PBE+D3(BJ) gives tetragonal barium peroxide (under 7.5 GPa pressure) a theoretical smallest direct gap of 2.156 eV.
revPBE predicts that tetragonal ordered Si0.5Ge0.25Sn0.25 (P-4m2) has a theoretical smallest direct gap of 0.301 eV.
r2SCAN meta-GGA gives B2NP (P3m1) (at 3 GPa) a theoretical smallest direct gap of 1.195 eV.
HSE06@PBE gives orthorhombic Cd2HgS3 (Imm2) a theoretical smallest direct gap of 1.445 eV.
HSE06@PBE gives A-lanthana a theoretical smallest direct gap of 5.815 eV. As measured, La2O3 (C-form, Ia-3) has an optical gap of 5.6 eV (film, onset of strong absorption, UV absorption edge).
PBEsol+D3(BJ) gives trigonal Ga2AlP3 (P3m1) (with the lattice vectors of Ga2AlAs3) a theoretical smallest direct gap of 1.047 eV.
DFT (PBEsol) gives alpha-magnesium hydride (P42/mnm) a theoretical smallest direct gap of 4.400 eV.
DFT (PBEsol) gives wurtzite beryllium telluride (P63mc) a theoretical smallest direct gap of 2.738 eV. When BeTe (F-43m) is measured, the smallest direct gap is 4.2 eV.
PBE0@PBE gives antifluorite potassium selenide (under 1 GPa pressure) a theoretical smallest direct gap of 4.088 eV.
DFT (PBE) predicts that antifluorite potassium sulphide (under 6 GPa pressure) has a theoretical smallest direct gap of 3.300 eV.
HSE06 hybrid DFT gives tetragonal In2AlP2As (I-4m2) (with the lattice vectors of In2GaP2As) a theoretical smallest direct gap of 1.737 eV.
DFT-LDA gives sinoite (disilicon dinitride oxide) (under 12 GPa pressure) a theoretical smallest direct gap of 6.046 eV.
HSE06@PBE predicts that tetragonal lanthanum oxytelluride (La2O2Te) (I4/mmm) (+4.5% biaxial strain parallel to (001), zero out-of-plane strain) has a theoretical smallest direct gap of 3.237 eV.
DFT (PBEsol) predicts that LiI (P63mc) has a theoretical smallest direct gap of 4.299 eV. Experimentally, LiI (P63mc) has an optical gap of 6.12 eV (film, exciton spectrum).
GW (G0W0 from PBE) predicts that rhombohedral BaTiO3 (R3m) (-1.5% uniaxial strain along [0001]) has a theoretical smallest direct gap of 3.888 eV. In the lab, unstrained BaTiO3 (P4mm) shows a smallest direct gap of 3.05 eV (298 K, optical absorption).
GW (G0W0 from PBE) predicts that rhombohedral ordered Sc0.5In0.5N (R3m) has a theoretical smallest direct gap of 2.049 eV.